Formula; Symmetry; Case; Functional; Remark; Result; measured
NbV2C2; R-3m, rhombohedral; -; HSE06 hybrid DFT; -; K0 265 GPa; -
NaAuS2; P4/mbm, tetragonal; -; PET-MAD-S 1.6+D3(BJ) (machine-learned potential); -; E_f -0.7 eV/atom; -
SrZn2O3; Cmmm, orthorhombic; -; r2SCAN meta-GGA; -; E_f -1.9 eV/atom; -
tantalum; Im-3m, cubic; +1.2% uniaxial strain along [111]; HISS+SOC; -; "average DOS within approximately ±0.2 eV of the Fermi level 1.031 states/eV per atom; mean magnitude of the group velocity on the Fermi surface 6.838 10⁵ m/s; energy difference ΔE with respect to the unstrained lattice 2.056 meV atom⁻¹; uniaxial stress (tension positive) 3.031 GPa"; -
LaPtSb; P3m1; -; DFT (PBEsol); -; V/N 25 Å³/atom; -
Mg3Zn2Se5; I-4m2; -; HLE17; -; hole effective mass (harmonic mean over directions) 0.656 mₑ; -
Ba2OTe; P4/nmm; +1.5% shear strain between [001] and [100]; CAM-B3LYP; -; calculated Eg 5.4 eV; unstrained Ba2OTe (P4/nmm): band gap = 2.93 eV (single crystal, optical absorption edge)
V2CSi; Pmn21, orthorhombic; -; MACE-MPA-0 (machine-learned potential); -; lowest ω_opt(Γ) (< 0 if imaginary) 125.2 cm⁻¹; -
Ba2TiMnSe6; P-3m1, trigonal; +1.5% biaxial strain in the (0001) plane; r²SCAN+SOC; not the ground state; net magnetic moment μ 0.3 μB per atom; -
B3P2Sb; P3m1, trigonal; -0.5% biaxial strain in the (0001) plane; r2SCAN meta-GGA; without LO-TO splitting; maximum zone-center phonon frequency (no LO-TO splitting) 805 cm⁻¹; -
Pb2Ge2STe3; R3m, rhombohedral; +3.6% biaxial strain in the (0001) plane; r2SCAN meta-GGA; -; lowest ω_opt(Γ) (< 0 if imaginary) -38.32 cm⁻¹; -
lead metasilicate; Pm-3m, cubic; -1.5% biaxial strain in the (001) plane; PET-OMat-S (machine-learned potential); -; V/N 10 Å³/atom; unstrained PbSiO3 (P2/c): volume = 14.79 Å³/atom (diffraction)